DFT results

* EuCo₂Si₂ (I4/mmm): HSE theoretical band gap 0.00 eV; vs measured: band gap = 0 eV (a metal, no gap)
* RbSbS₂ (P1̄), (001) slab, 11.5 Å film: r²SCAN theoretical band gap 2.09 eV
* TiMnIrGe (F4̄3m): HISS theoretical band gap 1.65 eV
* Pd2AgSn (Fm-3m), (110) surface, 9.0 Å film: HSE theoretical band gap 0.00 eV
* LiCuAg₃Zn₄ (Imm2): HSE theoretical band gap 0.00 eV
* CoVS₃ (P2₁/m), (100) slab, 11.6 Å film: HSE theoretical band gap 0.00 eV
* Ag₂Cu₃ (R3̄m): vdW-DF-cx theoretical band gap 0.00 eV
* NbPtGe (Pnma), (001) slab, 7.5 Å film: HSE theoretical band gap 0.00 eV; vs measured: bulk NbPtGe (Pnma): band gap = 0 eV (metallic, no gap)
* CsRbCd2P2 (P-3m1), (11-20) surface, 4.4 Å film: HSE theoretical band gap 1.51 eV
* Sc₃PdPt₂Sn₃ (P6̄2m): MS2 theoretical band gap 0.00 eV
* AgAuPdSn (P3m1), (112̄0) slab, 7.7 Å film: r²SCAN theoretical band gap 0.00 eV
* Na2NiO3 (C2/m): DD-r2SCANH theoretical band gap 2.46 eV
* LaNbO₄ (P2/c), (010) slab, 5.7 Å film: HSE theoretical band gap 5.91 eV; vs measured: bulk LaNbO4 (monoclinic fergusonite, C2/c): band gap = 4.35 eV (powder, UV-vis diffuse reflectance)
* TiVAs (P4/nmm), (100) slab, 10.6 Å film: r2SCAN+D3(BJ)+SOC theoretical band gap 0.00 eV
* Ta₂Mo₅ (I4/mmm), (001) slab, 11.1 Å film: SOGGA theoretical band gap 0.00 eV
* Rh₂PtIn (I4/mmm), (100) slab, 8.0 Å film: HISS theoretical band gap 0.00 eV
* TiNbRh6In4 (I4/mmm): r²SCAN theoretical band gap 0.00 eV
* CsMo₃Te₃, thin (101̄0)-oriented layer, about 9 Å thick: DFT-LDA theoretical band gap 0.00 eV
* Pd5NiGeSi2 (Amm2), (010) surface, 5.6 Å film: HSE theoretical band gap 0.00 eV
* ZrCo₂Ni₄ (I4/mmm), (101) slab, 3.7 Å film: HISS theoretical band gap 0.00 eV
* Mg₂La₃In₄ (C2/m), (010) slab, 5.0 Å film: SG4 theoretical band gap 0.00 eV
* Zr₂PtSi₂ (P4/mbm), (100) slab, 6.3 Å film: HSE theoretical band gap 0.29 eV
* AlNbO4 (P2/c), (001) surface, 12.2 Å film: HSE03 theoretical band gap 4.12 eV
* DyAl3 (Pm-3m): HISS theoretical band gap 0.00 eV